Simulation summary

| Crystal | Space group | Case | Theory | Atomic volume [Å^3/atom] | experiment |
|---|---|---|---|---|---|
| GaP | - | - | PBE+D3 | 20.5 | volume = 20.24 Å³/atom (diffraction) |
| W2TeO9 | P4/mmm, tetragonal | (001) plane strained biaxially by -2% | GGA-PBEsol | 13.1 | - |